{"compound": "lutetium vanadate", "space_group": "Cmcm", "experiment": "LuVO4 (I41/amd): band gap = 3.76 eV (optical absorption)", "method": "HSE06", "calculated band gap [eV]": 4.9}
{"compound": "scandium dioxide", "space_group": "C2/m", "method": "r²SCANh", "calculated band gap [eV]": 4.9}
{"compound": "In2Ba3O6", "space_group": "I4/mmm", "experiment": "band gap = 2.8 eV (tetragonal, powder)", "method": "DD-r²SCANH with spin-orbit coupling", "calculated band gap [eV]": 3.0}
{"compound": "MgAl2Se4", "space_group": "R-3m", "method": "G0W0 with spin-orbit coupling", "calculated band gap [eV]": 2.9}
{"compound": "silver indium disulfide", "space_group": "Pna21", "experiment": "band gap = 1.98 eV (300 K, polarized electroreflectance)", "method": "HSE06", "calculated band gap [eV]": 1.6}
{"compound": "Zn4Hg3Mg8SrS16", "space_group": "I-4m2", "method": "r²SCANh", "calculated band gap [eV]": 2.9}
{"compound": "dysprosium chromate(V) zircon", "method": "r²SCAN+U", "remark": "4f levels left out", "calculated band gap [eV]": 0.4}
{"compound": "CdHg4S5", "space_group": "P3m1", "method": "HSE06+D3", "calculated band gap [eV]": 0.7}
{"compound": "Zr7RhSr8O24", "space_group": "P-1", "method": "r²SCAN0", "calculated band gap [eV]": 3.0}
{"compound": "GaHg2CuSe4", "space_group": "I-42m", "method": "HSE06", "calculated band gap [eV]": 0.5}
{"compound": "Ag2HgGeTe2Se2", "space_group": "C2", "method": "HSE06+D3", "calculated band gap [eV]": 0.6}
{"compound": "WZn3N4", "space_group": "Pmn21", "experiment": "band gap = 4.0 eV (powder, diffuse reflectance)", "method": "r²SCAN+rVV10", "calculated band gap [eV]": 3.0}
{"compound": "trisodium orthovanadate", "space_group": "Pmn21", "method": "an optimally tuned hybrid", "calculated band gap [eV]": 7.3}
{"compound": "Ag2ZnSiTeS3", "space_group": "Cm", "method": "G0W0 with spin-orbit coupling", "calculated band gap [eV]": 1.8}
{"compound": "HfZnO3", "space_group": "R-3c", "method": "HSE06", "calculated band gap [eV]": 5.2}
{"compound": "caesium bismuth bromide perovskite", "experiment": "optical gap = 2.5 eV (trigonal layered perovskite derivative, powder, UV-vis diffuse reflectance)", "method": "HSE06", "calculated band gap [eV]": 3.1}
{"compound": "Ni3Zn", "space_group": "Pm-3m", "method": "HSE06", "calculated band gap [eV]": 0.0}
{"compound": "TaInSe2", "space_group": "P-6m2", "method": "HSE06 with spin-orbit coupling", "calculated band gap [eV]": 0.0}
{"compound": "orpiment (arsenious sulfide)", "experiment": "band gap = 2.6 eV (orpiment, approximate)", "method": "G0W0 with spin-orbit coupling", "calculated band gap [eV]": 3.0}
{"compound": "Rb2Ag2HfS4", "space_group": "C222", "method": "r²SCAN+rVV10", "calculated band gap [eV]": 2.3}
{"compound": "LiCa7Zr8B16O48", "space_group": "P1", "method": "PBE0", "calculated band gap [eV]": 2.3}
{"compound": "ScCrO3", "space_group": "Pnma", "method": "r²SCAN+U", "calculated band gap [eV]": 2.9}
{"compound": "distrontium stannate", "space_group": "P42/ncm", "experiment": "Sr2SnO4 (Cmce): optical gap = 4.6 eV (roughly, at an unstated temperature, by optical absorption)", "method": "HSE06", "calculated band gap [eV]": 4.6}
{"compound": "Rh3Sn2Si", "space_group": "P1", "method": "r²SCAN", "calculated band gap [eV]": 0.0}
{"compound": "Mo7SeF48", "space_group": "Im-3m", "method": "HSE06+D3", "calculated band gap [eV]": 6.3}
{"compound": "GaLuO3", "space_group": "P63cm", "method": "HSE06", "calculated band gap [eV]": 4.7}
{"compound": "PdLaI", "space_group": "P-3m1", "method": "r²SCAN+rVV10", "calculated band gap [eV]": 0.7}
{"compound": "Sn7FeMg8Cu16Te32", "space_group": "I-42m", "method": "HSE06", "calculated band gap [eV]": 0.0}
{"compound": "Ti4SiC2", "space_group": "Cmcm", "method": "r²SCAN+rVV10", "calculated band gap [eV]": 0.0}
{"compound": "RuNa2ONBr5", "space_group": "Pnma", "method": "G0W0 with spin-orbit coupling", "calculated band gap [eV]": 3.6}
{"compound": "SrPd3P2", "space_group": "C2/m", "method": "r²SCAN", "calculated band gap [eV]": 0.0}
{"compound": "Zn3SeS2", "space_group": "Cc", "system": "start: r²SCAN", "method": "GW (G0W0 from r²SCAN)", "calculated band gap [eV]": 3.4}